- Sn<sub>5</sub>Ge<sub>3</sub>Si<sub>4</sub> [P3m1], -4.5% uniaxial strain along [1-100]: DFT (PBEsol) volume 25.8 Å^3/atom
- monoclinic sodium nickelate: PET-OMat-S (machine-learned potential) volume 10.2 Å^3/atom [measured: volume = 9.98 Å³/atom (diffraction)]
- ScNbFe<sub>4</sub> [P-6m2], at 7.5 GPa: PET-OMat-S (machine-learned potential) volume 12.6 Å^3/atom
- ScSbSeTe<sub>2</sub> [R3m]: DFT-LDA volume 27.4 Å^3/atom
- RuPt<sub>3</sub>Ni<sub>4</sub>Si<sub>8</sub> [Pm]: PET-OMat-S (machine-learned potential) volume 13.7 Å^3/atom
- tungsten digermanide [I4/mmm], at 4.5 GPa: DFT (PBEsol) volume 14.6 Å^3/atom
- Bi<sub>3</sub>Se<sub>4</sub>Br [C2/m]: SevenNet-l3i5 (machine-learned potential) volume 30.7 Å^3/atom
- Pd<sub>2</sub>Au<sub>3</sub>In<sub>2</sub>Si<sub>3</sub> [P2/m]: DFT (PBEsol) volume 17.5 Å^3/atom
- HfGeSi [Fdd2], at 1.5 GPa: optB88-vdW volume 17.2 Å^3/atom
- PtPd<sub>2</sub>NiSi<sub>4</sub> [Pm], -2% biaxial strain in the (010) plane: SevenNet-0 (machine-learned potential) volume 14.5 Å^3/atom
- ordered Ba<sub>0.5</sub>Sr<sub>0.5</sub>TiO<sub>3</sub> [P4/mmm], +1.5% uniaxial strain along [001]: PET-OMAD-S (machine-learned potential) volume 12.3 Å^3/atom
- Mo<sub>2</sub>WO<sub>9</sub> [P-3m1], at 2.5 GPa: DFT (PBEsol) volume 13.5 Å^3/atom